Computed values

| Crystal | Symmetry | Case | Theory | Remark | Result | experiment |
|---|---|---|---|---|---|---|
| Nb3CO2 | P-3m1 | - | MACE-MPA-0 (machine-learned potential) | - | elastic constant C44 41.98 GPa; Poisson's ratio (Hill average) 0.388; longitudinal speed of sound in a polycrystal 6.316 km/s; transverse speed of sound in a polycrystal 2.707 km/s; elastic Debye temperature 406.2 K | - |
| fcc Ti | - | - | DFT (LDA) | - | elastic constant C44 55.66 GPa; Poisson's ratio (Hill average) 0.368; longitudinal speed of sound in a polycrystal 5.873 km/s; transverse speed of sound in a polycrystal 2.682 km/s; elastic Debye temperature 356.9 K | Ti (P63/mmc): Poisson's ratio = 0.32 (298 K), longitudinal speed of sound = 5.99 km/s (298 K), transverse speed of sound = 3182 m/s (293 K); Ti (phase not stated): Debye temperature = 420 K (low temperature limit) |
| wurtzite InSb | - | - | PET-OMat-S (machine-learned potential) | - | elastic constant C44 16.31 GPa; Poisson's ratio (Hill average) 0.292; Vickers hardness (empirical estimate) 2.910 GPa; longitudinal speed of sound in a polycrystal 3.495 km/s; transverse speed of sound in a polycrystal 1.893 km/s; elastic Debye temperature 189.6 K | InSb (F-43m): longitudinal speed of sound = 3.8 km/s, transverse speed of sound = 1.91 km/s (293 K); InSb (sphalerite, F-43m): Poisson's ratio = 0.27, Vickers hardness = 220 kgf/mm² (square pyramid, H50); InSb (zincblende, F-43m): Debye temperature = 208 K (from elastic constants, referred to 0 K) |
| ZrTaNb4N6 | P3m1 | - | MACE-MPA-0 (machine-learned potential) | - | elastic constant C44 116.4 GPa; Poisson's ratio (Hill average) 0.312; longitudinal speed of sound in a polycrystal 8.096 km/s; transverse speed of sound in a polycrystal 4.235 km/s; elastic Debye temperature 631.8 K | - |
| CuSbS2 | R-3m | - | PET-OMat-S (machine-learned potential) | - | elastic constant C44 12.08 GPa; Poisson's ratio (Hill average) 0.442; longitudinal speed of sound in a polycrystal 3.937 km/s; transverse speed of sound in a polycrystal 1.268 km/s; elastic Debye temperature 161.1 K | CuSbS2 (Pnma): longitudinal speed of sound = 3.13 km/s (single crystal, ultrasound) |
| Au | Fm-3m | - | DFT (LDA) | - | elastic constant C44 37.83 GPa; Poisson's ratio (Hill average) 0.437; longitudinal speed of sound in a polycrystal 3.412 km/s; transverse speed of sound in a polycrystal 1.139 km/s; elastic Debye temperature 151.1 K | C44 = 41.5 GPa (fcc, single crystal, 298 K), Poisson's ratio = 0.42 (hard drawn), longitudinal speed of sound = 3200 m/s, or 3.2 km/s (typical value), transverse speed of sound = 1200 m/s (293 K, hard-drawn), Debye temperature = 165 K (fcc, 0 K, calorimetric) |
| TiWMo2Si8 | I-4m2 | - | PET-OMAD-S (machine-learned potential) | - | elastic constant C44 159.8 GPa | - |
| NbAs | I4_1md | - | DFT-PBEsol | - | elastic constant C44 81.10 GPa; Poisson's ratio (Hill average) 0.280; longitudinal speed of sound in a polycrystal 6.077 km/s; transverse speed of sound in a polycrystal 3.362 km/s; elastic Debye temperature 432.3 K | Debye temperature = 450 K (Weyl semimetal phase, single crystal, calorimetric, thermal relaxation calorimetry) |
| Zn4SnSiO8 | I-4 | - | MACE-MPA-0 (machine-learned potential) | - | elastic constant C44 46.58 GPa; Poisson's ratio (Hill average) 0.361; longitudinal speed of sound in a polycrystal 5.601 km/s; transverse speed of sound in a polycrystal 2.612 km/s; elastic Debye temperature 373.4 K | - |
| rock-salt LaS | Fm-3m | - | DFT-PBE | - | elastic constant C44 23.99 GPa; Poisson's ratio (Hill average) 0.284; longitudinal speed of sound in a polycrystal 4.920 km/s; transverse speed of sound in a polycrystal 2.701 km/s; elastic Debye temperature 304.9 K | Debye temperature = 276 K (calorimetric, low-temperature specific heat) |
| Hf2VC3 | I4/mmm | - | PET-OMat-S (machine-learned potential) | - | elastic constant C44 154.3 GPa | - |
| TiTa3Co8 | P3m1 | - | EAM (force field) | - | elastic constant C44 49.77 GPa | - |
| 2H-SiC | P63mc | started as wurtzite | PET-MAD-S 1.6 (machine-learned potential) | - | elastic constant C44 144.4 GPa; energy relative to the P63mc structure 10.20 meV/atom; Poisson's ratio (Hill average) 0.174; Vickers hardness (empirical estimate) 25.90 GPa; longitudinal speed of sound in a polycrystal 11.64 km/s; transverse speed of sound in a polycrystal 7.311 km/s | SiC (phase not stated): Poisson's ratio = 0.17 (single crystal), Knoop hardness = 2480 kgf/mm², or 24.32 GPa (single crystal), longitudinal speed of sound = 11.94 km/s (ceramic, sintered, 3.16 g/cm3), transverse speed of sound = 7.2 km/s (ceramic, armour-grade tile, density 3.155 g/cm3, ultrasonic) |
| Ga3As2Bi | I-4m2 | with the lattice vectors of Ga3As2Sb | DFT-PBE | - | elastic constant C44 35.75 GPa; Poisson's ratio (Hill average) 0.286; longitudinal speed of sound in a polycrystal 4.012 km/s; transverse speed of sound in a polycrystal 2.197 km/s; elastic Debye temperature 247.0 K | - |
| BiSbTe3 | R3m | - | PET-MAD-S 1.6+D3(BJ) (machine-learned potential) | - | elastic constant C44 19.64 GPa | - |
| layered LiCoO2 | - | - | MACE-MPA-0 (machine-learned potential) | - | elastic constant C44 37.25 GPa; Poisson's ratio (Hill average) 0.313; longitudinal speed of sound in a polycrystal 6.914 km/s; transverse speed of sound in a polycrystal 3.606 km/s; elastic Debye temperature 588.5 K | Poisson's ratio = 0.24 (pulse-echo ultrasound), longitudinal speed of sound = 6.96 km/s (roughly, at 95% of full density, by pulse-echo ultrasound, on a textured polycrystal), transverse speed of sound = 4.088 km/s (polycrystal, 95% dense, ultrasonic pulse-echo) |
| Sc2InGaSe6 | P-6m2 | - | MACE-MPA-0 (machine-learned potential) | - | elastic constant C44 22.33 GPa; Poisson's ratio (Hill average) 0.392; longitudinal speed of sound in a polycrystal 3.902 km/s; transverse speed of sound in a polycrystal 1.646 km/s; elastic Debye temperature 186.7 K | - |
| half-Heusler MgCuSb | - | - | DFT-PBE | - | elastic constant C44 43.89 GPa; Poisson's ratio (Hill average) 0.272; longitudinal speed of sound in a polycrystal 4.492 km/s; transverse speed of sound in a polycrystal 2.516 km/s; elastic Debye temperature 305.3 K | - |
| CdZn6Se3Te4 | R3m | - | Stillinger-Weber (force field) | - | elastic constant C44 21.23 GPa; Poisson's ratio (Hill average) 0.323; longitudinal speed of sound in a polycrystal 4.172 km/s; transverse speed of sound in a polycrystal 2.133 km/s; elastic Debye temperature 238.6 K | - |
| Sr3Ti2NbO9 | P4/mmm | - | SevenNet-l3i5 (machine-learned potential) | - | elastic constant C44 73.71 GPa | - |
| GeSnS3Se | P3m1 | - | PET-OMat-S+D3(BJ) (machine-learned potential) | - | elastic constant C44 10.99 GPa; Poisson's ratio (Hill average) 0.276 | - |
| Hg2SeTe | R3m | - | DFT-PBEsol | doubtful | elastic constant C44 11.69 GPa; Poisson's ratio (Hill average) 0.370; longitudinal speed of sound in a polycrystal 2.820 km/s; transverse speed of sound in a polycrystal 1.281 km/s; elastic Debye temperature 135.7 K | - |
| NaCl-type YS | - | - | optB88-vdW | - | elastic constant C44 22.44 GPa; Poisson's ratio (Hill average) 0.301; longitudinal speed of sound in a polycrystal 5.796 km/s; transverse speed of sound in a polycrystal 3.092 km/s; elastic Debye temperature 373.1 K | C44 = 30 GPa, Poisson's ratio = 0.284 (NaCl type, polycrystal), longitudinal speed of sound = 5.794 km/s (single crystal, isotropic average of ultrasonic single-crystal elastic constants), transverse speed of sound = 3.181 km/s (single crystal, isotropic average of ultrasonic single-crystal elastic constants), Debye temperature = 358 K (single crystal, calorimetric, low-temperature specific heat) |
| Li2PbGeTe4 | I-4 | - | SevenNet-0+D3(BJ) (machine-learned potential) | - | elastic constant C44 2.74 GPa; Poisson's ratio (Hill average) 0.448 | - |
| Pb2ZrTiO6 | P4/mmm | - | SevenNet-l3i5 (machine-learned potential) | - | elastic constant C44 69.07 GPa; Poisson's ratio (Hill average) 0.293; longitudinal speed of sound in a polycrystal 5.824 km/s; transverse speed of sound in a polycrystal 3.151 km/s; elastic Debye temperature 437.6 K | - |
| HgTi3 | Pm-3m | - | DFT (LDA) | - | elastic constant C44 71.28 GPa; Poisson's ratio (Hill average) 0.324; longitudinal speed of sound in a polycrystal 4.960 km/s; transverse speed of sound in a polycrystal 2.534 km/s; elastic Debye temperature 332.3 K | - |
| InScN2 | P3m1 | on the lattice of InGaN2 | PET-OMAD-S (machine-learned potential) | - | elastic constant C44 23.24 GPa | - |
| LaLuAl2O6 | P4/mmm | - | SevenNet-0 (machine-learned potential) | - | elastic constant C44 108.6 GPa; Poisson's ratio (Hill average) 0.268; longitudinal speed of sound in a polycrystal 6.837 km/s; transverse speed of sound in a polycrystal 3.850 km/s; elastic Debye temperature 582.4 K | - |
| ZrRuPdSi2 | I-4m2 | - | PET-OMat-S (machine-learned potential) | - | elastic constant C44 72.78 GPa; Poisson's ratio (Hill average) 0.293; longitudinal speed of sound in a polycrystal 6.178 km/s; transverse speed of sound in a polycrystal 3.346 km/s; elastic Debye temperature 443.5 K | - |
| brizziite (NaSbO3) | - | - | PET-OMAD-S (machine-learned potential) | - | elastic constant C44 19.58 GPa; Poisson's ratio (Hill average) 0.297; longitudinal speed of sound in a polycrystal 5.021 km/s; transverse speed of sound in a polycrystal 2.700 km/s; elastic Debye temperature 379.4 K | - |
| CdMg3O4 | P-4m2 | - | MACE-MPA-0 (machine-learned potential) | - | elastic constant C44 55.25 GPa; Poisson's ratio (Hill average) 0.334; longitudinal speed of sound in a polycrystal 6.226 km/s; transverse speed of sound in a polycrystal 3.105 km/s; elastic Debye temperature 438.2 K | - |
| VC | Fm-3m | on the lattice of TaC | vdW-DF-cx | - | elastic constant C44 138.8 GPa; largest spin moment on one atom 0.000 μB; Poisson's ratio (Hill average) 0.122; longitudinal speed of sound in a polycrystal 7.235 km/s; transverse speed of sound in a polycrystal 4.746 km/s; elastic Debye temperature 694.9 K | unstrained VC (cubic, Fm-3m): Poisson's ratio = 0.22 |